DFT results

Mn₂NPY (space group Cmcm, no. 63); r2SCAN; D_calc: 5.82 g/cm^3; energy above the lowest-energy combination of other phases: -5 meV per atom; cohesion energy: 4.87 eV atom⁻¹; density of states at the Fermi level: 0.41 per eV per atom
CNTh₂ (space group R3̄m, no. 166); anisotropic Eliashberg theory in PBEsol; anisotropic Eliashberg Tc: 2.7 K
MgO₆Zn₅ (space group Cm, no. 8), carriers: electrons; full matrix elements in PBEsol, on HSE06's bands; electron mobility calculated with full electron–phonon matrix elements: 310 cm² V⁻¹ s⁻¹
MgO₆Pb₂Re (space group Fm3̄m, no. 225); r2SCAN; net spin moment: 0.1 Bohr magnetons per atom
Sr6Mg2(CO4)(BO3)4 (space group Fd-3); r2SCAN; net spin moment: 0.0 Bohr magnetons per atom
SrGa2IBr5 (space group P212121); r2SCAN+rVV10; ΔEf: -1.3 eV atom⁻¹
CaGe₂Pd₂ (space group P4/nmm, no. 129); r2SCAN, for the best-conducting or the mean polarisation; lowest plasmon energy (best-conducting or mean polarization): 13.09 eV
Y2Ag2Sn (space group P4/mbm); a learned potential, quasi-harmonic to first order, on a structure that the potential relaxed and DFT didn't; direction-averaged linear CTE at 300 K (MLIP): 14.6 ×10⁻⁶ K⁻¹; Grüneisen γ (300 K, ML potential): 1.96; αV KT (300 K, ML potential): 3.41 MPa/K; lattice thermal expansion coefficient (1/a)(da/dT) at 300 K with an ML potential: 18.0 ×10⁻⁶ K⁻¹; linear thermal expansion coefficient along the b axis at 300 K from a machine-learned potential: 18.0 ×10⁻⁶ K⁻¹; linear thermal expansion coefficient αc at 300 K calculated with a machine learning interatomic potential: 8.0 ×10⁻⁶ K⁻¹
SrAlSiH (space group P3m1); r2SCAN; high-frequency dielectric constant ε∞: 11.28; min ω_opt(Γ): 152 cm^-1; highest zone-centre phonon wavenumber with the longitudinal-optical (LO) correction: 1357 cm^-1; mean polar phonon frequency: 205 cm^-1
Y2CI2 (space group R-3m); r2SCAN; high-frequency dielectric constant ε∞: 7.73
Ca3Ga2Ge (space group Cmcm); r2SCAN+rVV10, from the optical spectrum; ħω_p (Drude): 3.00 eV
CuLaNi₄ (space group P6̄m2, no. 187); r2SCAN; D_calc: 8.51 g/cm^3; energy above the lowest-energy combination of other phases: 2 meV per atom; cohesion energy: 4.63 eV atom⁻¹; density of states at the Fermi level: 0.74 per eV per atom
ClCsO₃U (space group P2₁/m, no. 11); HSE06; computed minimum direct energy gap: 3.83 eV
CuO₅PTh₃ (space group P3m1, no. 156); r2SCAN; D_calc: 9.08 g/cm^3; cohesion energy: 7.18 eV atom⁻¹
NOP (space group Pnma, no. 62); HSE06; computed minimum direct energy gap: 5.36 eV; D_calc: 2.49 g/cm^3; energy above the lowest-energy combination of other phases: 41 meV per atom
ordered Ge₀.₅Si₀.₅As (space group P6₃/mmc, no. 194); r2SCAN+rVV10; average volume per atom: 23 Å³/atom
C15 Mo₂Zr; r2SCAN; average volume per atom: 18 Å³/atom; vs measured: volume = 18.20 Å³/atom (diffraction)
IrCd4 (space group Im-3m); linear response in PBEsol; electron-phonon coupling strength: 0.52
BaMg(CO3)2 (space group R-3c); r2SCAN; D_calc: 3.83 g/cm^3; energy above the lowest-energy combination of other phases: 1 meV per atom; cohesion energy: 5.93 eV atom⁻¹; vs measured: BaMg(CO3)2 (norsethite): density = 3.838 g/cm³ (298 K, X-ray cell volume)
RbBa2O (space group Cmme); r2SCAN+rVV10; ΔEf: -1.4 eV atom⁻¹
CaPd2P2 (space group I4/mmm); r2SCAN; solar absorptance of a flat surface: 51 %; plasmonic quality factor −ε1/ε2 at 633 nm: 0.00; R at 633 nm: 41 %; visible light transmittance of a 10 nm thick film: 36 %
hexagonal AsRuZr; PBEsol; e-ph-limited resistivity at 300 K, minimised over current direction: 72.25 μΩ-cm; ratio of the largest to the smallest principal resistivity: 5.01; ρph(77 K) from Ziman's resistivity formula: 27.38 μΩ-cm; phonon-limited TCR at 300 K: 0.355 % per K; Drude transport lifetime τtr at T = 300 K: 3.7 fs; DFT-PBEsol intraband plasma frequency: 2.91 eV
CrF₈H₂Na₂ (space group C2/m, no. 12); derived from harmonic phonons (r2SCAN+U, with PBEsol+U's Born charges); harmonic volumetric phonon heat capacity ρc_v at 298 K calculated with r²SCAN+U: 2.87 MJ/(m³·K)
rhombohedral ClOY; HSE06; computed minimum direct energy gap: 6.29 eV
WSI4 (space group I4); HSE06; computed minimum direct energy gap: 1.34 eV
Zn3MoN4 (space group Pmn21); r2SCAN; electron band mass: 1.96 m_0
Zr5Sn3 (space group P63/mcm); a learned potential, quasi-harmonic to first order, on a structure that the potential relaxed and DFT didn't; linear thermal expansion coefficient αc at 300 K calculated with a machine learning interatomic potential: 11.7 ×10⁻⁶ K⁻¹
PtSc (space group Cmcm, no. 63); r2SCAN; average volume per atom: 19 Å³/atom; vs measured: PtSc (Pm-3m): volume = 17.45 Å³/atom (diffraction)
Cd₃Sb₂Se₆ (space group I4̄3m, no. 217); r2SCAN+rVV10; energy below which phonons contribute 90% of the ionic screening: 27 meV
Br₃In₅Se₅ (space group P3m1, no. 156); HSE06; computed Eg: 1.9 eV
BrSSc (space group Pmmn, no. 59); r2SCAN with independent particles and HSE06's gap, at 589 nm; double refraction at 589 nm (if that is longer than the direct-gap wavelength): 0.218; refractive index at 589 nm (for photon energies below the direct gap): 2.35
CoPdBeAl (space group P4mm); r2SCAN; ΔEf: -0.5 eV atom⁻¹